Calculated properties

According to PBE, orthorhombic NbW<sub>2</sub>Mo<sub>2</sub>Si<sub>10</sub> in Fmmm (biaxially strained by +0.8% in the (100) plane) has a density of states within about 0.4 eV of the Fermi level of 0.215 states/eV per atom.
At the PBE level, trigonal TaWMoP<sub>3</sub> in P3m1 shows a density of states within about 0.4 eV of the Fermi level of 0.415 states/eV per atom.
According to PBEsol, orthorhombic Ti<sub>2</sub>NbCo<sub>8</sub>Cu in Pmm2 has a density of states within about 0.4 eV of the Fermi level of 1.345 states/eV per atom.
At the r²SCAN level, tetragonal Nb<sub>3</sub>P in I-42m (at a pressure of 5 GPa) (remark: doubtful: the average over energy may be far from the value at the Fermi level itself, and can even change the other way) shows a density of states within about 0.4 eV of the Fermi level of 0.771 states/eV per atom.
According to PBE, tetragonal MnZn<sub>3</sub> in P4/mmm (+2.25% biaxial strain parallel to (100), zero out-of-plane strain) has a density of states within about 0.4 eV of the Fermi level of 0.455 states/eV per atom, a largest spin moment on one atom of 2.922 μB and a mean in-plane stress, positive in tension of 4.583 GPa. In the lab, unstrained MnZn3 (α) shows an ordered moment of 2.5 μB (for Mn, neutron diffraction).
According to PBEsol, monoclinic HfZrW<sub>2</sub>S<sub>8</sub> in C2/m has a density of states within about 0.4 eV of the Fermi level of 0.472 states/eV per atom.
According to PBEsol, cubic V<sub>4</sub>GaS<sub>8</sub> has a density of states within about 0.4 eV of the Fermi level of 0.513 states/eV per atom, a spin polarisation near the Fermi level of 5.28 % and a largest spin moment on one atom of 1.069 μB. When V4GaS8 (R3m) is measured, the ordered moment is 0.3 μB (for V, the larger of two sites' moments, at 1.5 K, by neutron diffraction, on a powder).
At the PBEsol level, orthorhombic V<sub>2</sub>TaMoO<sub>8</sub> in Cmmm shows a density of states within about 0.4 eV of the Fermi level of 0.511 states/eV per atom, a spin polarisation near the Fermi level of 66.83 % and a largest spin moment on one atom of 1.211 μB.